Calculated properties

| Compound | Symmetry | Case | Functional | Remark | Result | experimental value |
|---|---|---|---|---|---|---|
| MnSn3S4 | Pmn2_1 | - | DFT (r2SCAN) | - | largest atomic moment 4.01 μB; magnetisation 0.00 T; lead of parallel spins over the best other order -369.1 meV per magnetic atom | - |
| double perovskite Cs2NaScCl6 | - | - | r²SCAN+rVV10 | - | volume 28.1 Å³ per atom | - |
| Mo2Re2C3 | P63/mmc | - | DFT-PBE | - | net magnetic moment 0.00 μB per atom | - |
| BiCrO4 | I4_1/amd | - | DFT (r2SCAN) | the magnetic order is undecided | net magnetic moment 0.17 μB per atom | - |
| Hg3ICl | I4mm | - | DD-r²SCANH with spin-orbit coupling | - | excess of the least direct gap over the band gap by DD-r2SCANH 0.59 eV | - |
| LiRaSF | Cmcm | - | DFT (r2SCAN) | - | net magnetic moment 0.00 μB per atom | - |
| LiBa2AlO4 | Cmc21 | - | DFT-PBE | - | density 5.02 g/cm³; cohesive energy 5.30 eV/atom | - |
| La4PdO7 | C2/m | - | DFT-PBE | - | volume 15.7 Å³ per atom | volume = 15.51 Å³/atom (diffraction) |
| Cs3KSiS4 | P2_1 | spin-unpolarized | DFT-PBE | - | formation energy -1.17 eV per atom | - |
| La2Cu3Si | P6/mmm | - | DFT (r2SCAN) | - | density 6.47 g/cm³; energy above competing phases 57 meV/atom; cohesive energy 4.41 eV/atom; states at Fermi level 0.71 per eV per atom | - |
| Lu2O2Se | P-3m1 | - | rev-vdW-DF2 | - | formation energy -3.17 eV per atom | - |
| ThCr2Si2-type BaRu2As2 | - | - | r²SCAN+rVV10 | - | formation energy -0.81 eV per atom | - |
| CdTe | - | gap: HSE06, wavelength: 589, thickness: 500 | r²SCAN+rVV10 with independent particles and HSE06's gap | - | electronic permittivity by independent particles 7.17 | electronic permittivity = 7.3 (single crystal, 293 K, polished on pitch, infrared reflectivity) |
| Tl3InCl6 | R-3 | - | HSEsol | - | calculated band gap 3.99 eV | - |
| CuCrO2 | P63/mmc | - | r²SCAN+U | - | volume 10.9 Å³ per atom | volume = 10.92 Å³/atom (diffraction) |
| BaHgO2 | P6_3/mmc | - | hybrid DFT (HSE06) | - | volume 23.9 Å³ per atom | BaHgO2 (P6322): volume = 20.59 Å³/atom (diffraction) |